With LDA, we obtain for AlGa3PAs3 (Pmm2, orthorhombic) (uniaxial [010] strain of -0.75%) a volume of 22 Å^3/atom.

With HSE06+D3(BJ), we obtain for ZrSSe (R-3m, rhombohedral) a volume of 23 Å^3/atom.

Calculations on rutile WO2 with r2SCAN yield a volume of 11 Å^3/atom. When WO2 (P21/c) is measured, the volume is 11.09 Å³/atom (diffraction).

With HSE06, we obtain for Pt2Ru4WTa (C2/m, monoclinic) a volume of 14 Å^3/atom.